First-principles data

rev-vdW-DF2 gives InPbS (R3̄m, no. 166) a DOS within ~0.2 eV of EF of 0.548 states/eV per atom.
HSE06@PBE gives SrC₂-I a theoretical direct gap Eg,dir of 3.765 eV.
r²SCAN gives In₅P₃Bi₂ (I4̄m2, no. 119) (at the lattice parameters of In₅P₃Sb₂) a c44 of 25.76 GPa, a Poisson's ratio from the Hill-averaged bulk and shear moduli of 0.335, a vL (polycrystal) of 3.856 km s⁻¹, an isotropic aggregate VS of 1.923 km s⁻¹ and a Debye temperature ΘD from the average sound velocity of 208.4 K.
GGA-PBE gives monoclinic WO₃ (P2₁/c, no. 14) an a-axis length of 7.738 Å, a unit-cell parameter b of 7.553 Å, a lattice parameter c of 7.859 Å, a crystal density of 6.705 g/cm³, a mean nearest-neighbour distance of 1.819 Å and a conventional unit-cell parameter β of 90.01 °. As measured, WO3 (P21/c) has a = 7.297, b = 7.528, c = 7.68 Å (monoclinic, powder, P21/n setting, XRD Rietveld refinement, on the paper's own axes) and a density of 7.2 g/cm³ (monoclinic).
GGA-PBEsol gives SrInBi (P63/mmc) (on the lattice of SrAgBi) a DOS within ~0.2 eV of EF of 0.582 states/eV per atom.
r²SCAN predicts that VTaC₂ (R3̄m, no. 166) has a DOS within ~0.2 eV of EF of 0.398 states/eV per atom and an average band velocity magnitude at EF of 5.005 10⁵ m/s.
r²SCAN gives Ba₄Bi₃ (I4̄3d, no. 220) (+0.75% biaxial strain parallel to (111)) (remark: doubtful) a DOS within ~0.4 eV of EF of 0.631 states/eV per atom.
AM05 predicts that BaCO3 (P63/mmc) has a theoretical direct gap Eg,dir of 4.128 eV.
GGA-PBEsol predicts that ReNiPt₄Ga₂ (R3̄m, no. 166) has a ΔEf of -0.09 eV atom⁻¹.
GGA-PBEsol predicts that SrAg₃AuSb₂ (R3m, no. 160) has an a-axis length of 4.693 Å, a lattice parameter c of 24.66 Å, a crystal density of 9.019 g/cm³ and a mean nearest-neighbour distance of 2.856 Å.
r²SCAN gives InAl2NP2 (I-4m2) a theoretical electronic band gap of 0.65 eV.
r2SCAN+rVV10 predicts that Cd₂SeTe (R3m, no. 160) (+2% biaxial strain parallel to (0001), zero out-of-plane strain) has a lowest Γ-point phonon frequency excluding acoustic modes (imaginary reported as negative) of 31.58 cm⁻¹.
GGA-PBEsol predicts that TaNbAsP (Imm2, no. 44) (+3% biaxial strain parallel to (010)) has a mean atomic volume of 16.8 Å³/atom.
GGA-PBEsol predicts that InAlSb₂ (P3m1, no. 156) has an isotropic aggregate VS of 2.185 km s⁻¹ and a Debye temperature ΘD from the average sound velocity of 228.8 K.
GGA-PBE gives beta′-MoO₃ a theoretical electronic band gap of 1.39 eV. When MoO3 (orthorhombic, Pnma) is measured, the band gap is 3.03 eV (powder, UV-vis diffuse reflectance).
LDA gives VTiCN (R3m) (-1% uniaxial strain along [0001]) an average Poisson strain of 0.248 %.